We ran PBEsol on PtIn$_{2}$ in Fm$\bar{3}$m and found that its formation energy from the elements is -0.5 eV per atom.
When a sheet of Ga8Te3SeS4 is calculated with PET-OMAD-S (machine-learned potential), the formation energy from the elements is -0.5 eV per atom.
In experiments on bulk GeI2 (P-3m1), the band gap is 2.59 eV (optical measurement). We ran LDA on a 2D form of 1T-germanium diiodide (2L) and found that its calculated E$_{g}$ is 1.9 eV.
Experiment gives Co (cubic close-packed (fcc), nanocrystalline, Fm-3m) an ordered moment of 1.8 μB (film, 21.6 nm, for Co, 300 K, SQUID magnetometry). We ran PBEsol on Co in Fm-3m and found that its N(E) within ~0.4 eV of E$_{F}$ is 1.137 states/eV per atom, its electron spin polarization in an energy window around E$_{F}$ is -61.10 % and its highest spin magnetic moment among all atomic sites is 1.685 μB.
We ran PBE+D3(BJ) on a neutral W vacancy (next to 6 S) in WSSe in P-6m2 (24-atom cell) and found that its average outward relaxation of the first-neighbor shell around the defect is 0.022 angstrom and its maximum host-atom displacement Δr$_{max}$ is 0.077 angstrom.
When rock-salt InN in Fm-3m is calculated with PBE (remark: doubtful), the N(E) within ~0.4 eV of E$_{F}$ is 0.040 states/eV per atom.
We ran r2SCAN on strontium incorporated on the thorium sublattice (Sr$_\text{Th}$) in ThTc$_{2}$Si$_{2}$ in I4/mmm (at a (001) biaxial strain of +1.6% (ordered structure's axes), site fraction 1/5) and found that its N(E) within ~0.4 eV of E$_{F}$ is 0.821 states/eV per atom.
As measured, ThAg2 (P6/mmm) has a volume of 22.65 Å³/atom (diffraction). When ThAg$_{2}$ in P6/mmm is calculated with r2SCAN+D3(BJ), the volume per atom is 22 Å³/atom.
We ran r2SCAN on vanadium incorporated on the niobium sublattice in NbWSe$_{3}$Te in P3m1 (1/4 substitution) (remark: doubtful: it includes the strain energy of another functional's geometry) and found that its energy of substitution is 0.0 eV.
When the (11$\bar{2}$0) surface plane of hexagonal titanium diboride (7.5 Å thin film) is calculated with r2SCAN, the N(E) within ~0.2 eV of E$_{F}$ is 0.407 states/eV per atom.
We ran PET-OMat-S+D3(BJ) (machine-learned potential) on ordered AgAl$_{0.5}$In$_{0.5}$Cl$_{4}$ in P$\bar{1}$ and found that its formation energy from the elements is -1.2 eV per atom.
We ran LDA on Hf4Zr3TiS16 in P-3m1 (remark: doubtful: it includes the strain energy of another functional's geometry) and found that its formation energy from the elements is -1.6 eV per atom.
We ran PBE on arsenic incorporated on the tin sublattice (As$_\text{Sn}$) in Mg$_{6}$HgSn in P4/mmm (1/4 substitution) and found that its energy of substitution is -0.3 eV.
When a neutral vacant antimony site (Va$_\text{Sb}$) in cubic boron antimonide (B-rich limit, 32-atom supercell) is calculated with SevenNet-l3i5 (machine-learned potential), the formation energy is 4.9 eV.
When the (001) surface plane of Co$_{2}$CuAl in C2/c (6.2 Å thin film) is calculated with r2SCAN (remark: doubtful: it includes the strain energy of another functional's geometry), the surface energy γ is 1.6 J m-2.
We ran r2SCAN on the (001) surface of CaBi2 in Cmcm (11.3 Å film) and found that its vacuum work function is 3.9 eV.
When a neutral vacant molybdenum site (Va$_\text{Mo}$) in a sheet of ordered W$_{0.5}$Mo$_{0.5}$Se$_{2}$ (simulation box of 36 atoms) is calculated with PBEsol, the thickness d from the bottommost to the topmost atom is 3.361 angstrom, the average outward relaxation of the first-neighbor shell around the defect is -0.037 angstrom and the maximum host-atom displacement Δr$_{max}$ is 0.056 angstrom.
We ran PBE on a neutral interstitial boron atom (B$_\text{i}$) in MoAl$_{12}$ in Im$\bar{3}$ (simulation box of 26 atoms) and found that its N(E) within ~0.4 eV of E$_{F}$ is 0.297 states/eV per atom.
When the (11$\bar{2}$0) surface plane of Mg$_{2}$AsI in R3m (6.6 Å thin film) is calculated with PBEsol, the calculated E$_{g}$ is 1.4 eV.
We ran PET-OMAD-S+D3(BJ) (machine-learned potential) on Cd$_{5}$HgS$_{3}$Te$_{2}$Se in Pm and found that its volume per atom is 27 Å³/atom.
We ran HSE06@PBE on a (10$\bar{1}$0)-oriented film of gallium nitride (GaN) (approximately 14 Å thick, with Al on the outermost Ga sites) and found that its EA is 3.3 eV.
We ran LDA on zinc incorporated on the gallium sublattice (Zn$_\text{Ga}$) in Ti$_{2}$Ga in P6$_{3}$/mmc (1/12 substitution) and found that its N(E) within ~0.4 eV of E$_{F}$ is 1.130 states/eV per atom.
When a 2D form of Hf$_{2}$ZrS$_{6}$ is calculated with PBEsol, the unit-cell edge length a is 3.610 angstrom, the cell length b is 9.531 angstrom, the mean NN distance is 2.528 angstrom, the thickness d from the bottommost to the topmost atom is 2.898 angstrom and the average distance d$_{avg}$ from S to the 3 nearest atoms is 2.535 angstrom.
When TaW$_{2}$ in Fmmm is calculated with PBE (remark: doubtful: it includes the strain energy of another functional's geometry), the formation energy from the elements is -0.1 eV per atom.